Computed values

crystal & symmetry & system & method & remark & magnetic moment [μB/atom] & lab value \\
\hline
VZrS2Se2 & No. 12 & - & rev-vdW-DF2 & - & 0.17 & - \\
UCoP2 & No. 129 & +2% [001] uniaxial strain & HSE06 & - & 0.74 & - \\
MnRuBr6 & No. 12 & (010) biaxial strain, ε = -2.4% & MVS & - & 0.85 & - \\
BaLuCuFeO5 & P4mm & - & LDA & not the ground state & 0.44 & - \\
W3VS7Te & No. 156 & ferromagnetic configuration & HSE06+D3(BJ) & - & 0.08 & - \\
CoO & No. 186 & - & LDA & not the ground state & 0.43 & - \\
Fe2CoAlC & No. 123 & pressurized to 6 GPa & PBEsol & - & 0.29 & - \\
VPt3 & No. 221 & - & SOGGA & doubtful & 0.31 & saturation moment per atom = 0.025 μB (4.2 K, high-field magnetization to 150 kOe) \\